{"compound": "ScTe2", "space_group": "Immm", "method": "GGA-PBEsol", "energy of formation [eV per atom]": -1.0}
{"compound": "Tl2MnF4", "space_group": "I4/mmm", "method": "GGA-PBEsol", "net moment [μB per atom]": 0.7}
{"compound": "L12 CrPt3", "system": "(110) plane strained biaxially by -1.5%", "method": "GGA-PBEsol", "density [g/cm³]": 18.69, "mean distance to the nearest neighbour [Å]": 2.688, "shortest distance from Pt to its first shell of neighbours [Å]": 2.688, "longest distance from Pt to its first shell of neighbours [Å]": 2.770, "strain normal to the (110) plane [%]": 1.472}
{"compound": "intermetallic MnPd4CuGa2", "space_group": "P4/mmm, no. 123", "system": "at a pressure of 6 GPa", "method": "PBEsol+DMFT", "theoretical band gap [eV]": 0.0}
{"compound": "intermetallic CaAuIn3", "space_group": "I4mm, no. 107", "method": "HSE", "density of states within about 0.2 eV of the Fermi level [states/eV per atom]": 0.259}
{"compound": "Al6NAs5", "space_group": "R3, no. 146", "method": "GGA-PBEsol", "remark": "without LO-TO splitting", "top optical phonon [cm⁻¹]": 532}
{"compound": "Ta2O5", "space_group": "C2/m", "method": "r2SCAN+D3(BJ)", "volume [Å³ per atom]": 14, "measured": "Ta2O5 (Pmmm): volume = 12.73 Å³/atom (diffraction)"}
{"compound": "SrReF6", "space_group": "R-3m", "method": "GGA-PBEsol", "remark": "without LO-TO splitting", "top optical phonon [cm⁻¹]": 633}
{"compound": "Co2AuCuSn4", "space_group": "P-3m1", "method": "PET-OMat-S (machine-learned potential)", "remark": "without LO-TO splitting", "top optical phonon [cm⁻¹]": 228}
{"compound": "Al4B2N2As3P", "space_group": "P1, no. 1", "method": "HSE", "longest distance from B to its first shell of neighbours [Å]": 1.550}
{"compound": "strontium nickel oxide (Sr2Ni3O8)", "space_group": "C2/m, no. 12", "method": "HSE", "density [g/cm³]": 5.120, "mean distance to the nearest neighbour [Å]": 1.930, "lattice constant a [Å]": 11.51, "lattice constant b [Å]": 5.785, "lattice constant c [Å]": 4.941, "β of the conventional cell [°]": 109.1}
{"compound": "intermetallic Rh3NiAl6", "space_group": "Amm2, no. 38", "system": "at a pressure of 12 GPa", "method": "rev-vdW-DF2", "density of states within about 0.2 eV of the Fermi level [states/eV per atom]": 0.424}
{"compound": "mercury tantalum oxide (HgTa2O6)", "space_group": "P42/mnm, no. 136", "system": "(001) plane strained biaxially by -1.5%", "method": "HSE", "lattice constant a [Å]": 4.821, "lattice constant c [Å]": 9.707, "density [g/cm³]": 9.692, "mean distance to the nearest neighbour [Å]": 1.994, "shortest distance from Ta to its first shell of neighbours [Å]": 1.947, "longest distance from Ta to its first shell of neighbours [Å]": 2.025}
{"compound": "GaAl5P5As", "space_group": "P3m1, no. 156", "system": "-3.6% biaxial strain parallel to (0001), zero out-of-plane strain", "method": "sX-LDA", "theoretical band gap [eV]": 1.2}
{"compound": "intermetallic Zr3Co3Zn2Hg", "space_group": "Amm2, no. 38", "system": "Amm2 ordering, 50% unlike pairs", "method": "GGA-PBEsol", "energy of formation [eV per atom]": -0.3}
{"compound": "Zn3InAlSe6", "space_group": "R3", "method": "HSE", "onset of strong absorption (10 per μm) [eV]": 3.780, "reflectance at 589 nm [%]": 19.15, "refractive index at 589 nm": 2.556, "extinction coefficient at 589 nm": 0.000, "refractive index at 193 nm": 2.450, "extinction coefficient at 193 nm": 1.672}
{"compound": "BaNaSeF", "space_group": "P4/nmm, no. 129", "method": "r²SCAN", "remark": "doubtful", "hole mass (harmonic mean over directions) [m_e]": 1.040}
{"compound": "intermetallic Li7Cu", "space_group": "Fmmm, no. 69", "method": "r²SCAN", "density of states within about 0.2 eV of the Fermi level [states/eV per atom]": 0.411, "shear modulus (Hill average) [GPa]": 5.53, "Young's modulus (Hill average) [GPa]": 15.10, "Poisson's ratio (Hill average)": 0.365, "longitudinal speed of sound in a polycrystal [km/s]": 4.434, "transverse speed of sound in a polycrystal [km/s]": 2.043}
{"compound": "Pb2ScO3F", "space_group": "P4/nmm, no. 129", "method": "r²SCAN", "theoretical band gap [eV]": 2.5}
{"compound": "LaSiTe3", "space_group": "P-31m, no. 162", "method": "HSE06+D3", "volume [Å³ per atom]": 37}
{"compound": "ordered Ba0.5Sr0.5TiO3", "space_group": "P4mm, no. 99", "system": "(001) plane strained biaxially by +0.8%", "method": "rev-vdW-DF2", "theoretical smallest direct gap [eV]": 2.161, "measured": "Ba0.5Sr0.5TiO3 (alloy, Pm-3m): smallest direct gap = 3.96 eV (film, optical transmittance)"}
{"compound": "lanthanum monosilicate (La2SiO5)", "space_group": "C2/c, no. 15", "system": "+3% biaxial strain parallel to (001), zero out-of-plane strain", "method": "AM05", "mean electron mass [electron masses]": 0.79}
{"compound": "C12H4F4Cl2O2", "space_group": "P-1", "system": "at 1 GPa", "method": "rVV10", "lowest optical phonon at the zone centre (negative if imaginary) [cm⁻¹]": 44.97}
{"compound": "GeN", "space_group": "Pnnm", "method": "HSE", "remark": "doubtful: the cell may not be fully relaxed", "volume [Å³ per atom]": 15}
{"compound": "copper aluminum tungsten oxide (CuAlW2O8)", "space_group": "P-3m1, no. 164", "method": "HSE", "theoretical band gap [eV]": 3.9}
{"compound": "intermetallic Nb2Ru3Sn2", "space_group": "R3m, no. 160", "method": "HSE", "volume [Å³ per atom]": 17}
{"compound": "Ca8Mg6AlCd", "space_group": "Cmmm", "method": "SevenNet-l3i5 (machine-learned potential)", "shear modulus (Hill average) [GPa]": 10.71, "Young's modulus (Hill average) [GPa]": 28.37, "Poisson's ratio (Hill average)": 0.325, "longitudinal speed of sound in a polycrystal [km/s]": 4.431, "transverse speed of sound in a polycrystal [km/s]": 2.257, "elastic Debye temperature [K]": 242.6}
{"compound": "calcium ferrite-type CaAl2O4", "space_group": "Pnma", "system": "-1.5% biaxial strain in the (001) plane", "method": "r²SCAN", "longest distance from O to its first shell of neighbours [Å]": 1.978, "strain normal to the (001) plane [%]": 0.968}
{"compound": "ZrSnSe2Te2", "space_group": "P-3m1", "system": "-3% biaxial strain in the (0001) plane", "method": "rev-vdW-DF2", "volume [Å³ per atom]": 28}
{"compound": "chalcopyrite copper gallium ditelluride", "system": "uniaxially strained by +3% along [100]", "method": "PET-OMat-S (machine-learned potential)", "energy relative to the unstrained cell [meV/atom]": 3.294, "uniaxial stress, positive in tension [GPa]": 1.269}
{"compound": "cesium sodium iridium chloride (Cs2NaIrCl6)", "space_group": "Fm-3m, no. 225", "system": "constrained to the Cs2AgIrCl6 lattice", "method": "r²SCAN", "hole mass (harmonic mean over directions) [m_e]": 2.722}
{"compound": "CdI2-type germanium disulphide", "method": "DD-PBE0", "theoretical band gap [eV]": 1.3, "measured": "GeS2 (phase not stated): band gap = 3.4 eV"}